DFT results

In experiments on InTe (Fm-3m), the volume is 29.22 Å³/atom (diffraction).
Q: What does MACE-MPA-0 (machine-learned potential) give for B2 InTe?
A: The cell volume per atom is 28.6 Å3/atom.

Task: estimate the PET-OMat-S (machine-learned potential) result for Sc3CoBC3 (Cm) (-1.5% uniaxial strain along [100]).
Answer: E(ε) − E(0) 2.240 meV atom⁻¹ and tension-positive uniaxial stress -4.127 GPa

Task: estimate the MEAM (force field) result for Mg$_{7}$Li (P-6m2) ((0001) biaxial strain, ε = +0.5%).
Answer: cell volume per atom 22.9 Å3/atom

Q: What does rev-vdW-DF2 give for ordered Sn$_{0.25}$Ge$_{0.75}$ (P3m1)?
A: The cell volume per atom is 27.1 Å3/atom.

Q: What does DFT-r2SCAN give for a two-dimensional crystal of Ga$_{2}$ZnS$_{4}$?
A: The calculated minimum direct band gap is 1.811 eV.

Q: What does DFT-PBEsol give for BaPbO2 (R-3m)?
A: The ΔE$_{f}$ is -1.49 eV/atom.

Q: What does DFT-PBEsol give for Y2Sc2InGa2N7 (Imm2) (-1% biaxial strain in the (010) plane)?
A: The orientationally averaged effective hole mass (harmonic average) is 0.506 m0, the E(ε) − E(0) is 3.052 meV atom⁻¹ and the average in-plane normal stress (+ tensile, − compressive) is -4.228 GPa.

Q: What does DFT-PBEsol give for a two-dimensional crystal of ordered Sn$_{0.5}$Ge$_{0.5}$S$_{2}$?
A: The ΔE$_{f}$ is -0.35 eV/atom.

Q: What does RPBE give for Mg4CuGaO6 (P2/m) (remark: doubtful: it includes the strain energy of another functional's geometry)?
A: The ΔE$_{f}$ is -1.90 eV/atom.

Q: What does DFT-PBEsol give for SnHfO$_{4}$ (Cmmm) (+2.4% [100] uniaxial strain)?
A: The E(ε) − E(0) is 6.927 meV atom⁻¹ and the tension-positive uniaxial stress is 7.706 GPa.

Experiment gives FeS (P4/nmm) a volume of 16.98 Å³/atom (diffraction).
Task: estimate the rev-vdW-DF2 result for FeS (P4/nmm).
Answer: cell volume per atom 15.9 Å3/atom

Task: estimate the DFT-PBE result for PbSiCSn (R3m).
Answer: density of states within about 0.2 eV of the Fermi energy 0.351 states/eV per atom and mean carrier speed at the Fermi energy 8.538 10⁵ m/s

Task: estimate the DFT (LDA) result for cubic antiperovskite GaNi$_{3}$N (using the Mn$_{3}$GaN cell parameters).
Answer: net spin moment 0.00 μB/atom

Task: estimate the DFT-PBEsol result for Ni$_{3}$SnAgLiO$_{8}$ (R3m).
Answer: net spin moment 0.13 μB/atom

Task: estimate the PBE+D3(BJ) result for TiReS3Se (P3m1) (-1% biaxial strain in the (0001) plane).
Answer: cell volume per atom 17.9 Å3/atom

Task: estimate the DFT-PBEsol result for InAlCO (R3m) (20 GPa).
Answer: density of states within about 0.2 eV of the Fermi energy 0.208 states/eV per atom

Q: What does BLYP give for KLiH2S2 (P-4m2) (at 12 GPa)?
A: The CBM effective mass is 0.31 m0.

Q: What does revPBE give for LaScHf2O7 (C2/c) (C2 order with 33% unlike pairs)?
A: The cell volume per atom is 16.9 Å3/atom.

Experimentally, Ag (Fm-3m) has a volume of 17.06 Å³/atom (diffraction).
Q: What does optB88-vdW give for body-centered cubic Ag?
A: The cell volume per atom is 18.2 Å3/atom.

Task: estimate the rigid-ion Morse (force field) result for ordered Mg$_{0.5}$Zn$_{0.5}$O (R-3m) ((0001) biaxial strain, ε = -1%).
Answer: E(ε) − E(0) 2.204 meV atom⁻¹ and average in-plane normal stress (+ tensile, − compressive) -3.865 GPa

Task: estimate the DFT-r2SCAN result for GeTi$_{3}$O$_{8}$ (P312) (-3% [0001] uniaxial strain) (remark: without LO-TO splitting).
Answer: highest optical phonon frequency at Γ 1060 cm^-1

Q: What does PET-OMAD-S (machine-learned potential) give for HgAg$_{3}$ (Pm-3m)?
A: The Voigt–Reuss–Hill shear modulus is 34.72 GPa, the Hill-averaged Young's modulus is 94.34 GPa, the elastic constant C$_{11}$ is 141.9 GPa, the elastic constant C$_{12}$ is 95.88 GPa, the elastic constant C$_{44}$ is 45.77 GPa and the ν (Hill average) is 0.359.

Task: estimate the vdW-DF-cx result for TaBiSn$_{2}$O$_{6}$ (R-3) (using the Pb$_{2}$BiTaO$_{6}$ cell parameters).
Answer: orientationally averaged effective hole mass (harmonic average) 0.551 m0

Q: What does PBE+D3(BJ) give for MgP$_{2}$TiS$_{6}$ (C2) (remark: not the ground state)?
A: The cell volume per atom is 19.5 Å3/atom.